First-principles data

Q: What does AK13 give for CuGe2O5 in P-1?
A: The effective mass of electrons is 1.91 m_0.

Q: What does DFT-PBEsol give for Ba4ZnAg2Al in Cm?
A: The mean atomic volume is 34.2 Å3/atom.

Q: What does MS-PBEl give for GeSi8C in R3m (remark: doubtful: it includes the strain energy of another functional's geometry)?
A: The ΔEf is 0.21 eV/atom.

Q: What does HSE06+D3 give for Sb2AsS2 in C2/m?
A: The shortest S–neighbor distance in the first coordination shell is 2.426 Å and the distance from sulfur to the furthest atom in its first coordination sphere is 2.694 Å.

Q: What does MACE-MPA-0 (machine-learned potential) give for RbCuFeTe2 in I-4m2 (remark: not the ground state)?
A: The lowest ω_opt(Γ) (< 0 if imaginary) is 49.37 1/cm.

Task: estimate the DFT-PBEsol result for Ti5Mo4Co in P4/mmm.
Answer: ΔEf -0.13 eV/atom

Task: estimate the WC result for HfZrNiCo in F-43m (in the HfZrRuCo lattice).
Answer: total magnetic moment per atom 0.12 μB/atom

Task: estimate the LAK result for Sc2TaNbN4O2 in Pm.
Answer: calculated direct gap Eg,dir 2.877 eV

Q: What does DD-RSH-CAM give for C4H4O2 in P21 ((001) plane strained biaxially by +2%)?
A: The calculated direct gap Eg,dir is 7.576 eV.

Q: What does DFT (r2SCAN) give for Ta3MoN2 in P3m1 (biaxially strained by +3% in the (0001) plane, cell otherwise fixed)?
A: The average nearest-neighbour interatomic distance is 2.186 Å, the shortest Mo–neighbor distance in the first coordination shell is 2.173 Å and the distance from molybdenum to the furthest atom in its first coordination sphere is 2.173 Å.

In experiments on NiFe (P4/mmm), the volume is 11.49 Å³/atom (diffraction).
Q: What does DFT-PBEsol give for L10 NiFe (remark: not the ground state)?
A: The mean atomic volume is 10.6 Å3/atom.

Q: What does AM05+SOC give for Fe2AuCo2NiGa2 in P-4m2?
A: The average DOS within approximately ±0.2 eV of the Fermi level is 0.782 states/eV per atom, the largest single-site spin moment (m_max) is 2.651 μ_B and the maximum magnitude of the site-projected orbital moment is 0.058 μ_B.

Task: estimate the DFT (r2SCAN) result for Ni2Ge in P4/nmm (+2% biaxial strain in the (001) plane, other dimensions held).
Answer: average nearest-neighbour interatomic distance 2.339 Å, shortest Ni–neighbor distance in the first coordination shell 2.319 Å and distance from nickel to the furthest atom in its first coordination sphere 2.727 Å

Q: What does MACE-MPA-0 (machine-learned potential) give for WMn2Ge in P4/mmm (remark: without LO-TO splitting)?
A: The ω_max(Γ) is 218 1/cm.

Task: estimate the HSE12 result for Ga6TeSe2S3 in P3m1 (+1.5% [1-100] uniaxial strain).
Answer: calculated band gap 1.04 eV

Task: estimate the DFT-PBEsol result for Ta3Ir4Ti in P4/mmm.
Answer: ΔEf -0.66 eV/atom

Task: estimate the PET-OMat-S (machine-learned potential) result for SnSi5 in P2/c.
Answer: lowest ω_opt(Γ) (< 0 if imaginary) 83.09 1/cm

Q: What does DFT-PBEsol give for Hf3VCo4 in P4/mmm?
A: The mean atomic volume is 14.3 Å3/atom.

As measured, Xe (solid, Fm-3m) has a band gap of 9.33 eV.
Q: What does HISS+SOC give for Xe in Fm-3m?
A: The calculated direct gap Eg,dir is 7.386 eV.

Measurements on KTaO3 (Pm-3m) find a shear modulus of 124 GPa, a Young's modulus of 316 GPa and a Poisson's ratio of 0.27.
Q: What does DFT-PBEsol give for KTaO3 in R-3?
A: The VRH shear modulus G is 34.97 GPa, the Hill-averaged Young's modulus is 91.58 GPa, the relative energy vs. the Pm-3m polymorph is 46.57 meV/atom, the νH is 0.309 and the longitudinal acoustic velocity (polycrystalline average) is 4.643 km s⁻¹.

Q: What does DFT (r2SCAN) give for CaFe2B2 in I4/mmm?
A: The total magnetic moment per atom is 0.00 μB/atom.

Q: What does DFT-PBEsol give for cubic K2SnCl6 in Fm-3m (-1.5% uniaxial strain along [110])?
A: The strain energy Es is 0.638 meV/atom and the σ (uniaxial, tension positive) is -0.352 GPa.

Task: estimate the MN15-L result for Se2S in P21 (-1.2% biaxial strain in the (001) plane).
Answer: effective mass of electrons 1.57 m_0

Q: What does WC give for Sr2TaO4 in I4/mmm (-1.5% [100] uniaxial strain)?
A: The average DOS within approximately ±0.2 eV of the Fermi level is 0.374 states/eV per atom.